Simulation summary

Calculations on tetragonal ordered In₀.₅Al₀.₅P (I-42d) (structure from r2SCAN relaxation) with CAM-B3LYP yield a calculated least direct gap of 5.03 eV. Measurements on In0.5Al0.5P (zincblende random alloy, F-43m) find a smallest direct gap of 2.6 eV (film, low-temperature optical absorption). With r²SCANh, we obtain for zero-dimensional perovskite tetracesium lead hexabromide (R-3c) (r2SCAN+rVV10 optimized structure) a calculated least direct gap of 4.81 eV. In the lab, Cs4PbBr6 (R-3c) shows an optical gap of 3.6 eV (powder, 295 K, diffuse reflectance). Calculations on cubic aluminum antimonide (F-43m) (r2SCAN+rVV10 optimized structure) with G₀W₀@PBE yield a calculated least direct gap of 2.26 eV. Experimentally, it has a smallest direct gap of 2.22 eV (zincblende, 298 K, electroreflectance). With G₀W₀@HSE06, we obtain for tetragonal InPS₄ (I-4) (structure from r2SCAN relaxation) a calculated least direct gap of 4.40 eV. Experiment gives it a band gap of 3.44 eV. With HSE06+D3, we obtain for LiLuF4 (I41/a) a calculated least direct gap of 10.17 eV. Experimentally, it has a band gap of 11.0 eV (scheelite). With HSE06, we obtain for trigonal CaMg₂Bi₂ intermetallic (P-3m1) (r2SCAN+rVV10 optimized structure) a calculated least direct gap of 1.12 eV. Calculations on orthorhombic silver(I) tungstate (Pnn2) (structure from r2SCAN relaxation) with r²SCANh yield a calculated least direct gap of 2.69 eV. In the lab, it shows an optical gap of 3.22 eV (at an unstated temperature, on a commercial sample). Calculations on zincblende aluminum arsenide (structure from r2SCAN relaxation) with an optimally tuned hybrid with spin-orbit coupling yield a calculated least direct gap of 3.08 eV. Experimentally, AlAs (F-43m) has a smallest direct gap of 3.03 eV (zincblende, 300 K, excitonic gap, high impurity content, photoluminescence). With RPBE, we obtain for HgIn2Te4 (I-42m) a calculated least direct gap of 0.50 eV. Measurements on it find a band gap of 0.9 eV (defect stannite, single crystal, 300 K, direct, E perpendicular to c, electroreflectance). Calculations on EuGa2Se4 (Fddd) with PBE0 yield a calculated least direct gap of 3.02 eV. Calculations on rutile magnesium fluoride with PBE+D3 yield a calculated least direct gap of 6.98 eV. Experiment gives it a band gap of 12.0 eV. Calculations on eulytite-type BGO with LDA yield a calculated least direct gap of 3.67 eV. As measured, it has a band gap of 4.1 eV (eulytite, 298 K, approximate). With r²SCAN, we obtain for β-uranium(VI) oxide (P2₁) a calculated least direct gap of 1.72 eV. As measured, it has a band gap of 2.17 eV (experimental value quoted from Idriss). With HSE06, we obtain for orthorhombic cesium cadmium tin selenide Cs₂CdSn₃Se₈ (P2₁2₁2₁) (r2SCAN+rVV10 optimized structure) a calculated least direct gap of 2.02 eV. In experiments on Cs2CdSn3Se8 (P212121), the band gap is 2.16 eV (orthorhombic). Calculations on MgO (Fm-3m) with HSE06+D3 yield a calculated least direct gap of 6.96 eV. In experiments on it, the band gap is 7.7 eV (approximate). Calculations on orthorhombic Be₄Si₂O₇(OH)₂ (Cmc2₁) with RPBE yield a calculated least direct gap of 5.90 eV. Calculations on defect chalcopyrite zinc thiogallate with PBE0 yield a calculated least direct gap of 4.18 eV. With HSE06, we obtain for MgB4 (Pnma) a calculated least direct gap of 1.18 eV. With HSE06+D3, we obtain for monoclinic lithium trihydrogen selenite (Pc) a calculated least direct gap of 6.08 eV. In experiments on Li(H2SeO3)(HSeO3) (Pc), the optical gap is 4.9 eV (single crystal, 293 K, optical absorption edge). Calculations on orthorhombic I (Cmce) with optB88-vdW yield a calculated least direct gap of 1.10 eV. Experimentally, it has a band gap of 1.3 eV. With LC-ωPBE, we obtain for rhombohedral cesium germanium tribromide (R3m) (r2SCAN+rVV10 optimized structure) a calculated least direct gap of 5.70 eV. With r²SCANh, we obtain for perovskite BaZrS3 (Pnma) a calculated least direct gap of 1.88 eV. As measured, it has a band gap of 1.96 eV (orthorhombic perovskite, single crystal, 80 K, photoluminescence). With r²SCAN, we obtain for TlCl (Pm-3m) a calculated least direct gap of 2.51 eV. Experimentally, it has a smallest direct gap of 3.42 eV. Calculations on orthoferrite SmFeO₃ (Pnma) with r²SCANh (remark: 4f levels left out) yield a calculated least direct gap of 3.06 eV. In experiments on it, the optical gap is 2.06 eV.